Within HSE06 hybrid DFT, CoPt2Cu in C2/m is found to have a calculated energy band gap of 0.00 eV.
Within SevenNet-0 (machine-learned potential), SrGeF6 (strontium hexafluorogermanate) in Fm-3m (+1.2% equibiaxial strain in (111)) is found to have an E_strain of 0.666 meV per atom and an average in-plane normal stress (+ tensile, − compressive) of 0.472 GPa.
Al3B2As5 in Imm2 was studied in HSE06 hybrid DFT, where its lattice constant a equals 3.714 angstrom, its lattice constant b equals 18.69 angstrom, its cell parameter along the c axis equals 5.437 angstrom, its volumetric mass density equals 4.199 g/cc and its average distance from each atom to its closest neighbor equals 2.208 angstrom.
When unstrained ZrNi2Si2 (I4/mmm) is measured, the volume is 13.61 Å³/atom (diffraction). ZrNi2Si2 in I4/mmm (-1.5% equibiaxial strain in (110)) was studied in GAM, where its atomic volume equals 12.8 Å³ per atom.
Within HSE06+D3(BJ), PS2 in C2 is found to have an atomic volume of 21.6 Å³ per atom.
InGaPSb in R3m (uniaxial strain ∥ [0001]: +2.4%) was studied in PET-OMat-S (machine-learned potential) (remark: without LO-TO splitting), where its highest-frequency Γ mode without LO–TO splitting equals 296 cm^-1.
Hf4InGa in C2/m was studied in HSE06 hybrid DFT, where its calculated energy band gap equals 0.00 eV.
Na2TlBiBr6 in R3 was studied in PBEsol+D3(BJ) (remark: doubtful: it includes the strain energy of another functional's geometry), where its ΔH_f equals -1.29 eV per atom.
Within r2SCAN meta-GGA, InGaN2 in P3m1 (at 6 GPa) is found to have an atomic volume of 13.0 Å³ per atom.
ZnGdPtGe2 in I-4m2 was studied in DFT (PBEsol), where its volumetric mass density equals 10.50 g/cc, its average distance from each atom to its closest neighbor equals 2.599 angstrom, its lattice constant a equals 4.091 angstrom, its cell parameter along the c axis equals 10.64 angstrom and its mean distance between the zinc site and the 8 closest atoms equals 2.699 angstrom.
Within HISS, Mg6HfO8 in Fm-3m is found to have a frequency of the lowest Γ-point optical mode (negative values denote imaginary frequencies) of 161.3 cm^-1.
Within r2SCAN meta-GGA, TiCoGe in P-62m (+2.4% equibiaxial strain in (0001)) (remark: doubtful; without LO-TO splitting) is found to have a highest-frequency Γ mode without LO–TO splitting of 310 cm^-1.
Within PET-MAD-S 1.6 (machine-learned potential), InGa2AlSb4 in I-4 is found to have a frequency of the lowest Γ-point optical mode (negative values denote imaginary frequencies) of 51.66 cm^-1.
Na4LiI5 in Immm was studied in DFT (PBEsol) (remark: without LO-TO splitting), where its highest-frequency Γ mode without LO–TO splitting equals 217 cm^-1.
Ca2PbWO6 in C2/m was studied in DFT-LDA, where its calculated energy band gap equals 1.63 eV.
Within HSE06 hybrid DFT, In4O5Te in C2/m is found to have a ΔH_f of -0.99 eV per atom.
Within r2SCAN+SOC, Nb3W4Mo in P4/mmm is found to have a N(E) within ~0.2 eV of E_F of 0.468 states/eV per atom.
Within PBEsol+DMFT, MgTiRhGa in F-43m is found to have a largest long-lived d-shell local moment in the paramagnetic state of 0.045 μB and an instantaneous d-shell moment (maximum over sites) of 1.658 μB.
1T-hafnium disulphide in P-3m1 (+0.5% equibiaxial strain in (0001)) was studied in PET-OMat-S+D3(BJ) (machine-learned potential), where its atomic volume equals 21.7 Å³ per atom.
Experiment gives MgTi2O5 (Cmcm) a band gap of 3.4 eV (pseudobrookite). Within HSE06 hybrid DFT, karrooite (magnesium dititanate) in Cmcm is found to have a calculated energy band gap of 4.54 eV.
YInSTe in R3m was studied in DFT (PBEsol), where its Debye temperature from elastic wave velocities equals 193.0 K.
Within GW (G0W0@PBEsol), Rh3Ir in Pm-3m is found to have a calculated energy band gap of 0.00 eV.
Within vdW-DF-cx, HfW3Se7Te in P3m1 is found to have a ΔH_f of -0.60 eV per atom.
LaAg5 in P6/mmm was studied in optB88-vdW, where its frequency of the lowest Γ-point optical mode (negative values denote imaginary frequencies) equals -31.51 cm^-1.
La2Ag2Al in Immm was studied in PBEsol+SOC, where its N(E) within ~0.2 eV of E_F equals 1.032 states/eV per atom.
Within DFT-LDA, LiBa2AgP2 in P-6m2 is found to have a directional harmonic mean hole mass ⟨1/m_h*⟩⁻¹ of 0.147 m0.
Within AM05, GaAl2B2Sb5 in R3m (uniaxial strain ∥ [0001]: -1.5%) is found to have an E_strain of 2.299 meV per atom and a uniaxial stress σ (positive in tension) of -1.987 GPa.
Within HSE06 hybrid DFT, KIF2 in P63/mmc (-3% equibiaxial strain in (10-10)) is found to have an atomic volume of 25.9 Å³ per atom.
Within WC, WO3 (tungstic oxide) in P-421m (-0.75% equibiaxial strain in (001)) is found to have an E_strain of 1.257 meV per atom and an average in-plane normal stress (+ tensile, − compressive) of -2.117 GPa.
MnPt2 in Immm was studied in r2SCAN meta-GGA (remark: not the ground state), where its N(E) within ~0.2 eV of E_F equals 0.928 states/eV per atom, its Fermi-surface average of v_F equals 3.802 10⁵ m/s, its spin polarization near the Fermi level equals 25.83 % and its highest spin magnetic moment among all atomic sites equals 4.079 μB.
Experiment gives ZrSiO4 (zircon, I41/amd) a formation enthalpy of -2033.4 kJ/mol (298 K). ZrSiO4 in I-4m2 was studied in SevenNet-l3i5 (machine-learned potential), where its ΔH_f equals -2.98 eV per atom.
Mg3MoP4 in Pmn21 (-0.5% uniaxial strain along [100]) was studied in PBEsol+DMFT, where its calculated energy band gap equals 0.81 eV.